DFT results

[MS-B86bl] CsYSeTe in R3m, No. 160: electron effective mass = 0.52 m0
[HSE06+D3(BJ)] Nb2Se3Te in P-6m2, No. 187: calculated band-gap energy = 0.00 eV
[LDA] Nb2SiGeSe2 in P-4m2, No. 115: N(E) within ~0.4 eV of EF = 0.468 states/eV per atom
[N12] Mn3ZnS2Te2 in R3m, No. 160 (remark: not the ground state): N(E) within ~0.2 eV of EF = 0.440 states/eV per atom, spin polarization P close to the Fermi level = -55.20 %, maximum site-projected spin moment = 4.297 Bohr magnetons
[PBEsol] lead metastannate in R-3, No. 148: atomic volume = 16.7 Å3/atom; vs measured: PbSnO3 (Fd-3m): volume 15.39 Å³/atom (diffraction)
[HSE06] GaAl2NP2 in P3m1, No. 156, +1% (0001) biaxial strain: ΔE vs. the undeformed cell = 1.732 meV atom⁻¹, direction-averaged in-plane stress σip (positive for tension) = 1.918 GPa
[PET-OMat-S (machine-learned potential)] InGa3P2Bi2 in Pm, No. 6: bulk modulus = 44 GPa
[PET-MAD-S 1.6 (machine-learned potential)] CdSnAsBi in I212121, No. 24: elastic Debye temperature θD = 169.0 K
[HSE06] Mg3ZrIr4 in P4/mmm, No. 123: calculated band-gap energy = 0.00 eV
[LDA] LiGeP in R3m (remark: doubtful: the gap is so narrow that the bands may be inverted): electron effective mass = 0.29 m0
[HSE06] InGa3P3Sb in P3m1, No. 156 (remark: without LO-TO splitting): highest-frequency Γ mode without LO–TO splitting = 375 cm-1
[PBEsol] Hf3AuAl3Si2 in P-62m, No. 189: C33 = 202.9 GPa, C44 = 84.45 GPa, Poisson's ratio (Voigt–Reuss–Hill average) = 0.334, polycrystalline longitudinal sound velocity = 4.706 km/s, vt (polycrystal) = 2.351 km/s, elastic Debye temperature θD = 307.1 K
[HSEsol] PdSn2 in Pnnm: atomic volume = 21.8 Å3/atom; vs measured: PdSn2 (I41/acd): volume 21.37 Å³/atom (diffraction)
[r²SCAN+D4] lithium indium diselenide in I-42d, No. 122, cell parameters taken from LiGaSe2 (remark: without LO-TO splitting): highest-frequency Γ mode without LO–TO splitting = 433 cm-1
[PBEsol] magnesium hafnate in Cmcm, No. 63: atomic volume = 11.0 Å3/atom
[PET-OMAD-S (machine-learned potential)] In2Al2PSb3 in P-4m2: lowest Γ-point phonon frequency excluding acoustic modes (imaginary reported as negative) = 46.81 cm-1